Simulation summary

* hexagonal La2 Ni1 Si3 (space group P-62m): r2SCAN energy of formation -0.7 eV/atom
* TeSe3O (space group P1), -1.5% biaxial strain in the (001) plane: TASK hole mass (harmonic mean over directions) 0.832 m_e
* hexagonal In1 Ni3 (space group P63/mmc), uniaxial [0001] strain of -2.4%: HSEsol calculated band gap 0.0 eV; vs measured: unstrained In1 Ni3 (P63/mmc): band gap = 0 eV (a metal, no gap)
* tetragonal Cu2 Ge1 Te4 Zn1 (space group I-42m), (110) plane strained biaxially by +1%: HSE06 calculated smallest direct gap 0.406 eV
* monoclinic La1 O9 Sc3 Y2 (space group Cm): r2SCAN mean electron mass 1.09 m_e
* monoclinic C4H10N12O8 (space group C2/c), under 6 GPa: GW (G₀W₀@r²SCAN) calculated band gap 5.6 eV
* tetragonal Ag1 C2 K1 (space group P42/mmc): PET-MAD-S 1.6 (machine-learned potential) volume 25 Å³/atom
* tetragonal AgInS2, uniaxial [110] strain of -0.5%: r2SCAN calculated band gap 0.8 eV; vs measured: unstrained AgInS2 (chalcopyrite, I-42d): band gap = 1.87 eV (300 K)